DFT results

Within PBE, hexagonal perovskite Cl3NiRb is found to have an atomic volume of 26 Å³ per atom. Experiment gives it a volume of 24.74 Å³/atom (diffraction).

cubic Cs3Sb (space group Fm-3m) (-2.4% uniaxial strain along [110]) was studied in PBEsol (remark: doubtful), where its one-third of the trace of the high-frequency dielectric tensor equals 8.173 and its isotropically averaged refractive index n(λ → ∞) equals 2.859. Experimentally, unstrained Cs3Sb (phase not stated) has a refractive index of 3.81 (at 650 nm).

Within SevenNet-0+D3(BJ) (machine-learned potential), MnO2 (space group Pnnm) (remark: not the ground state; doubtful) is found to have an atomic volume of 10 Å³ per atom. In the lab, MnO2 (P42/mnm) shows a volume of 9.30 Å³/atom (diffraction).

CdMgO6Sn2 (space group R3) was studied in PBE, where its harmonic mean of the directional hole effective masses equals 2.339 m_e, its Hill shear modulus equals 56.50 GPa, its Hill-averaged Young's modulus equals 148.3 GPa, its elastic tensor component C11 equals 256.0 GPa and its elastic tensor component C12 equals 119.5 GPa.

Within PET-MAD-S 1.6+D3(BJ) (machine-learned potential), Al2O3 (space group R3m) (+2.4% uniaxial strain along [0001], other dimensions held) (remark: without LO-TO splitting) is found to have an ω_max(Γ) of 877 1/cm. In the lab, unstrained Al2O3 (corundum, R-3c) shows a highest zone-centre phonon of 751 cm⁻¹ (ceramic, Raman backscattering).

Within PBEsol, AlAs4Ga4P (space group Cm) (+2.25% biaxial strain in the (001) plane) is found to have an average electron effective mass of 0.05 m_e.

Within SevenNet-0 (machine-learned potential), AlMo6Pt (space group Pm-3) (+1% uniaxial strain along [001]) is found to have an atomic volume of 16 Å³ per atom.

Within PBEsol, Pb7S6Se (space group C2/m) (+2% uniaxial strain along [001]) is found to have an atomic volume of 26 Å³ per atom.

Within LDA, HfN4Nb2V (space group P2/m) (+0.8% biaxial strain in the (100) plane) is found to have a N(E) within ~0.2 eV of EF of 0.547 states/eV per atom, an energy difference ΔE with respect to the unstrained lattice of 1.739 meV/atom and an average in-plane normal stress (+ tensile, − compressive) of 3.681 GPa.

A 2D form of SeSnTe (+3.6% biaxial strain in its plane) was studied in PBEsol, where its minimum optical phonon frequency ω_min at the Γ point (imaginary modes negative) equals 80.18 1/cm.

Within SevenNet-l3i5 (machine-learned potential), AlGa4N6Y (space group Cm) is found to have a Hill shear modulus of 69.95 GPa, a Hill-averaged Young's modulus of 182.2 GPa, a VRH Poisson's ratio of 0.302, a polycrystalline longitudinal sound velocity of 6.820 km/s, a transverse elastic wave velocity in the polycrystal of 3.631 km/s and an elastic-constant Debye temperature TD of 520.6 K.

As2Ni3Pt3 (space group P-4m2) was studied in r²SCAN, where its N(E) within ~0.2 eV of EF equals 0.974 states/eV per atom.

Co3Ni5Si8 (space group Pm) was studied in PBE, where its ΔHf equals -0.5 eV per atom.

AgLiTaNbO6 (space group R3) (+1% uniaxial strain along [0001]) was studied in PBE0@PBE, where its computed band gap equals 5.0 eV.

AuIn4 (space group Ccce) (+1% biaxial strain in the (010) plane) was studied in PBEsol, where its N(E) within ~0.2 eV of EF equals 0.379 states/eV per atom and its average in-plane normal stress (+ tensile, − compressive) equals 0.792 GPa.

Within PET-MAD-S 1.6 (machine-learned potential), ordered In0.5Sc0.5N (space group P3m1) is found to have a bulk modulus B of 132 GPa.

2H-S2Sn (space group P-3m1) (-0.8% biaxial strain in the (0001) plane) was studied in GW (G0W0 from LDA), where its computed band gap equals 2.1 eV. Measurements on unstrained S2Sn (2H polytype, hexagonal layered, P-3m1) find a band gap of 2.48 eV (single crystal, 0 K, FTIR optical absorption).

Within PBE, GaInPSb (space group P3m1) is found to have a bulk modulus B of 51 GPa.

B5P3Sb2 (space group R3m) was studied in PET-OMat-S (machine-learned potential), where its ΔHf equals 0.1 eV per atom.

Within Stillinger-Weber (force field), CdZn2Se3 (space group P3m1) (P3m1 order with 33% unlike pairs) is found to have an atomic volume of 24 Å³ per atom.

Cd2Cl3I3K2 (space group P-4m2) was studied in PBE, where its atomic volume equals 39 Å³ per atom.

CuSSeV (space group Pmm2) was studied in PBEsol, where its N(E) within ~0.2 eV of EF equals 0.414 states/eV per atom, its avg. Fermi velocity vF equals 2.537 10⁵ m/s, its spin polarization near EF equals 99.64 % and its largest on-site spin moment equals 1.888 μ_B.

A 2D form of S2Se2TiZr (+2% uniaxial strain in its plane, at right angles to a shortest lattice vector, other dimensions held) was studied in PBE+rVV10L, where its E_vac − EF equals 5.5 eV.

Within PBEsol, Al3AsP2 (space group P3m1) (-1.5% uniaxial strain along [0001]) is found to have an energy difference ΔE with respect to the unstrained lattice of 2.117 meV/atom and a uniaxial normal stress (compression negative) of -2.083 GPa.

Cu5NiSn2 (space group Amm2) (-2% biaxial strain in the (010) plane) was studied in LDA (remark: doubtful), where its energy difference ΔE with respect to the unstrained lattice equals 5.893 meV/atom.

NiSi2 (space group Fm-3m) was studied in PBEsol, where its N(E) within ~0.2 eV of EF equals 0.298 states/eV per atom, its avg. Fermi velocity vF equals 6.612 10⁵ m/s, its Hill shear modulus equals 51.67 GPa, its Hill-averaged Young's modulus equals 139.8 GPa, its elastic tensor component C11 equals 198.6 GPa and its elastic tensor component C12 equals 138.6 GPa.

GaGe2SbSe5 (space group P3m1) was studied in LDA (remark: doubtful: it includes the strain energy of another functional's geometry), where its ΔHf equals -0.3 eV per atom.

Within r²SCAN, N3W4 (space group I4/mmm) (at 2 GPa) is found to have a lattice parameter a of 4.237 Å, a unit-cell parameter c of 8.654 Å, a calculated density of 16.62 g/cm^3, a mean NN distance of 2.127 Å, a min. N–1NN distance of 2.118 Å and a maximum first-shell bond length around nitrogen of 2.163 Å.

Ni4Si4SrZr (space group P4mm) was studied in SevenNet-l3i5 (machine-learned potential), where its minimum optical phonon frequency ω_min at the Γ point (imaginary modes negative) equals 85.06 1/cm.

Within PBEsol, ordered In0.5Al0.5N (space group P3m1) (remark: without LO-TO splitting) is found to have an ω_max(Γ) of 707 1/cm.

ordered AlAs0.25P0.75 (space group P-43m) was studied in GFN1-xTB (tight binding) (remark: without LO-TO splitting), where its ω_max(Γ) equals 380 1/cm.

NbSiC2 (space group P3m1) was studied in WC (remark: doubtful: it includes the strain energy of another functional's geometry), where its ΔHf equals 0.1 eV per atom.